DFT results

Li₂Au₃H₆ (#12) by SevenNet-l3i5 (machine-learned potential) (remark: without LO-TO splitting) → highest zone-center phonon frequency 1850 cm-1
KGaSiO₄ (#173) by SCAN → volume 14.7 Å³/atom
NaLiNb2O6 (R3), at 4.5 GPa by DFT-PBE → volume 11.4 Å³/atom
Li₂NiHfS₄ (#10), on the lattice of Li2NiTiS4 by DFT-PBE → density of states within about 0.2 eV of the Fermi level 0.376 states/eV per atom
MgNiO₂ (#166), -2.4% biaxial strain in the (0001) plane by DFT-PBEsol → net magnetic moment 0.00 μB/atom
MgLa2GeO6 (P4/mmm) by DFT-PBEsol → lattice constant a 3.868 Å, lattice constant c 7.666 Å, density 6.815 g/cm³, mean distance to the nearest neighbour 2.033 Å
ordered Hf₀.₇₅Zr₀.₂₅O₂ (#115), -1.2% biaxial strain in the (001) plane by DFT-PBE (remark: doubtful) → longest distance from Hf to its first shell of neighbours 2.053 Å
W₃MoS₂Se₆ (#156), +1.2% uniaxial strain along [11-20] by PBE+D3(BJ) → hole mass (harmonic mean over directions) 0.956 m_e, energy relative to the unstrained cell 1.553 meV/atom, uniaxial stress, positive in tension 2.290 GPa
ordered MoS₀.₂₅Se₁.₇₅ (#8), +2.4% biaxial strain in the (100) plane by PBE+D3(BJ) → volume 20.2 Å³/atom
PdP2 (C2/c), +1.5% biaxial strain in the (001) plane by DFT (r2SCAN) → lowest optical phonon at the zone centre (negative if imaginary) 125.8 cm⁻¹
LaAlSc₂O₆ (#164) by MACE-MPA-0 (machine-learned potential) → lowest optical phonon at the zone centre (negative if imaginary) -203.3 cm⁻¹
Mg2TiGeO6 (R3), at 20 GPa by GLLB-SC (remark: doubtful) → hole mass (harmonic mean over directions) 1.549 m_e
PbSnAs₂ (#160) by PET-OMAD-S+D3(BJ) (machine-learned potential) → lowest optical phonon at the zone centre (negative if imaginary) 23.79 cm⁻¹
ZrTa₃Si₄ (#6) by DFT (LDA) → density of states within about 0.2 eV of the Fermi level 0.478 states/eV per atom
ordered AlSe₀.₅S₀.₅ (#187) by PET-OMat-S+D3(BJ) (machine-learned potential) → volume 22.9 Å³/atom
MnCoB₂ (#119) by DFT (r2SCAN) (remark: doubtful: it includes the strain energy of another functional's geometry) → formation energy -0.35 eV/atom
AlB5N6 (Cm), at 16 GPa by DFT (LDA) → volume 6.2 Å³/atom
ordered Ga₀.₇₅Al₀.₂₅N (#25) by DFT-PBEsol → computed smallest direct gap 2.226 eV; vs lab value: Ga0.75Al0.25N (alloy, P63mc): band gap = 3.95 eV (film, 106 nm, 300 K, spectroscopic ellipsometry)
Mo₂Co (#225), at 6 GPa by DFT-PBEsol → lattice constant a 5.617 Å, density 9.402 g/cm³, mean distance to the nearest neighbour 2.432 Å, shortest distance from Co to its first shell of neighbours 2.432 Å, longest distance from Co to its first shell of neighbours 2.432 Å, change in volume -2.451 %
ZrSnS₄, sheet, on the lattice of TiSnS4 by DFT-PBE → mean distance to the nearest neighbour 2.544 Å, height between the outermost atoms 3.037 Å, mean distance from the Zr site to its 6 nearest neighbours 2.564 Å
Cd₃MgSn₂O₈ (#6) by DFT-PBEsol → mean electron effective mass 0.18 m_e
Co₃PtGeSi₃ (#146) by DFT (r2SCAN) → density of states within about 0.2 eV of the Fermi level 0.442 states/eV per atom
Ba₂HfZrO₆ (#123) by DFT-PBEsol → static dielectric constant 53.7
CuAu-ordered Ga₀.₅Al₀.₅As by GW (G₀W₀@PBEsol) → computed smallest direct gap 1.898 eV